Computed values

According to DFT (PBEsol), Ti₄C₃N (R-3m) (+0.75% biaxial strain in the (0001) plane) has a calculated VBM–CBM gap of 0.00 eV.

At the GFN1-xTB (tight binding) level, SnSi₁₁ (Cm) (-1.5% biaxial strain in the (001) plane) shows a mean atomic volume of 22.3 Å3/atom.

Experiment gives C (diamond, Fd-3m) a smallest direct gap of 7.3 eV (Γ25'v to Γ15c). At the HSE06 hybrid DFT level, BC8 carbon shows a calculated E_g^dir of 3.499 eV.

According to LAK, HfTaSi (Ima2) (on the lattice of HfWSi) has a DOS within ~0.2 eV of E_F of 0.467 states/eV per atom.

According to DFT-LDA, baddeleyite (zirconium dioxide) (+2% uniaxial strain along [001], other dimensions held) (remark: doubtful) has a directionally averaged hole effective mass (harmonic mean) of 2.721 m₀.

At the DFT (PBE) level, AuPSn2O6 (Pmm2) (remark: doubtful: the gap is so narrow that the bands may be inverted) shows a directionally averaged hole effective mass (harmonic mean) of 1.663 m₀.

According to PBE+D3(BJ), W2O3S3 (Cmm2) (+1% uniaxial strain along [010], other dimensions held) has an energy difference ΔE with respect to the unstrained lattice of 1.083 meV per atom and a uniaxial stress σ (positive in tension) of 1.574 GPa.

According to DFT (PBEsol), TaGa (P4/mmm) has a mean atomic volume of 16.2 Å3/atom.

According to r2SCAN meta-GGA, CuAg7O4 (R-3m) has a calculated VBM–CBM gap of 0.26 eV.

At the PET-OMat-S (machine-learned potential) level, V6AlSiC4 (P-6m2) shows an isotropic shear modulus μ (Hill approximation) of 141.9 GPa, an E_VRH of 343.9 GPa, a C11 of 361.7 GPa, a C12 of 81.90 GPa, a C13 of 134.1 GPa and a C33 of 370.4 GPa.

According to rev-vdW-DF2, AlB₄N₄As (Cm) has a DOS within ~0.2 eV of E_F of 0.110 states/eV per atom.

According to PET-OMAD-S (machine-learned potential), HfNbO₄ (I4₁/amd) (-0.75% biaxial strain in the (100) plane) has an energy difference ΔE with respect to the unstrained lattice of 2.163 meV per atom and an average in-plane normal stress (+ tensile, − compressive) of -4.488 GPa.

According to AM05, Li₂MnV₃O₈ (R-3m) (at 2 GPa) (remark: doubtful: it includes the strain energy of another functional's geometry) has a H − H(R3m) of -6.81 meV per atom.

At the WC level, Zr₂MoWSi₈ (C222) (remark: doubtful: it includes the strain energy of another functional's geometry) shows a formation enthalpy of -0.49 eV atom⁻¹.

At the DFT (PBEsol) level, MgZn₂Te₃ (Imm2) (remark: without LO-TO splitting) shows a maximum zone-center phonon frequency (no LO-TO splitting) of 260 cm⁻¹.

According to DFT (PBE), ScS (scandium monosulfide) (Fm-3m) (on the lattice of LaS) has a ⟨d_NN⟩ of 2.939 Å and an average distance from the Sc site to its 6 nearest neighbors of 2.939 Å.

At the DFT (PBEsol) level, SnSi2Ge3 (Imm2) (-0.5% uniaxial strain along [001]) shows an energy difference ΔE with respect to the unstrained lattice of 0.177 meV per atom and a uniaxial stress σ (positive in tension) of -0.446 GPa.

According to r2SCAN meta-GGA, BiSbTe₄ (C2/m) has a crystal density of 7.045 g/cm^3, a ⟨d_NN⟩ of 3.100 Å, a cell length a of 7.136 Å, a length of lattice vector b of 4.599 Å, a cell parameter along the c axis of 12.09 Å and a ∠(a, c) of the conventional cell of 90.58 °.

At the MEAM (force field) level, MnFeCo₃Ni₃ (R-3m) shows a mean atomic volume of 11.2 Å3/atom.

At the DFT (PBE) level, CdZnSn₂Sb₄ (I-4) (-1% uniaxial strain along [100]) shows an energy difference ΔE with respect to the unstrained lattice of 0.362 meV per atom and a uniaxial stress σ (positive in tension) of -0.326 GPa.

Measurements on unstrained BeS (cubic, F-43m) find a density of 2.36 g/cm³ (298 K). According to r2SCAN meta-GGA, zinc-blende beryllium sulfide (F-43m) (+0.75% uniaxial strain along [001]) has a crystal density of 2.350 g/cm^3, a ⟨d_NN⟩ of 2.112 Å, a shortest Be–neighbor distance in the first coordination shell of 2.112 Å, a d_max from Be to its first coordination shell of 2.112 Å and an average lateral strain of -0.207 %.

According to r2SCAN meta-GGA, PbHfO₃ (lead hafnate) (Imma) has a formation enthalpy of -2.85 eV atom⁻¹.

According to DFT-LDA, Ca₂AlTaO₆ (P4/mmm) has a mean atomic volume of 11.2 Å3/atom.

According to DFT (PBE), Ru₂Br₃I₃ (Amm2) (+1.6% biaxial strain in the (100) plane, other dimensions held) has a DOS within ~0.2 eV of E_F of 0.797 states/eV per atom.

At the PET-OMat-S (machine-learned potential) level, KSbSe₂ (P2/c) (+1.5% uniaxial strain along [001]) shows an energy difference ΔE with respect to the unstrained lattice of 0.831 meV per atom and a uniaxial stress σ (positive in tension) of 0.495 GPa.

Experimentally, CdAl2S4 (I-4) has a volume of 22.82 Å³/atom (diffraction). According to MACE-MPA-0+D3(BJ) (machine-learned potential), spinel cadmium thioaluminate has a mean atomic volume of 19.2 Å3/atom.

At the DFT (PBEsol) level, LaY (P6₃/mmc) (at 4 GPa) shows a DOS within ~0.2 eV of E_F of 1.226 states/eV per atom and a H − H(P-6m2) of -5.13 meV per atom.

At the r2SCAN meta-GGA level, KCuH₂O₂ (C2) (at 5 GPa) (remark: doubtful) shows a directionally averaged hole effective mass (harmonic mean) of 3.303 m₀.

At the r2SCAN meta-GGA level, NbZr2CN2 (P3m1) shows a mean atomic volume of 12.0 Å3/atom.

At the r2SCAN meta-GGA level, TaV₂C₃ (P-6m2) (on the lattice of TaNb2C3) shows a calculated VBM–CBM gap of 0.00 eV.

According to DFT (PBEsol), a two-dimensional structure of FeInO₂Cl₂ has a ⟨d_NN⟩ of 2.181 Å, a height difference Δz between the highest and lowest atoms of 5.443 Å, a cell length a of 3.399 Å, a length of lattice vector b of 3.927 Å and an average distance from the In site to its 4 nearest neighbors of 2.158 Å.

At the mBJ level, HfSiC₂ (P6₃mc) (+1.6% biaxial strain in the (0001) plane) (remark: doubtful) shows a directionally averaged hole effective mass (harmonic mean) of 1.624 m₀.